DFT results

HSE06+BSE gives LuScO$_{4}$ (space group #8) (on the lattice of LuYO4) (remark: doubtful) a binding energy of the lowest direct exciton of 1.482 eV, an energy of the lowest bright exciton of 3.799 eV and a refractive index at 589 nm with excitons of 2.087.
SevenNet-l3i5 (machine-learned potential) predicts that rhombohedral Ni$_{3}$C has a formation energy of 0.00 eV per atom. When Ni3C (hexagonal, R-3c) is measured, the formation enthalpy is 36 kJ/mol (298 K).
r2SCAN+D4 gives MgAl$_{2}$Se$_{4}$ (space group #111) a volume of 24.9 Å³ per atom.
OFR2 predicts that VPt (space group P4/mmm) has a mean Fermi velocity of 4.643 10⁵ m/s and an energy relative to the Pmma structure of -11.47 meV/atom.
DFT (r2SCAN) gives RbCa$_{2}$Cl$_{5}$ (space group #71) a formation energy of -2.62 eV per atom.
PET-MAD-S 1.6 (machine-learned potential) predicts that Hg$_{8}$S$_{5}$Te$_{3}$ (space group #156) has a volume of 29.4 Å³ per atom.
DFT (PBEsol) predicts that Cd$_{3}$ZnS$_{3}$Te (space group #160) (remark: doubtful) has a static dielectric constant of 10.8.
HISS predicts that GaIn$_{4}$As$_{5}$ (space group #8) has a mean electron effective mass of 0.05 electron masses.
mBEEF gives Ta2WCu (space group Fm-3m) a formation energy of 0.11 eV per atom.
PET-OMAD-S (machine-learned potential) gives LiPtIn2 (space group Fm-3m) a longitudinal speed of sound in a polycrystal of 3.553 km/s, a transverse speed of sound in a polycrystal of 1.630 km/s and an elastic Debye temperature of 211.6 K.
DFT (r2SCAN) predicts that Ca$_{3}$AuIn$_{2}$ (space group #123) has a calculated band gap of 0.00 eV.
r2SCAN+D3(BJ)-ATM gives GaAsO$_{4}$ (space group #20) a volume of 14.4 Å³ per atom. Experimentally, GaAsO4 (P3121) has a volume of 13.63 Å³/atom (293 K, diffraction).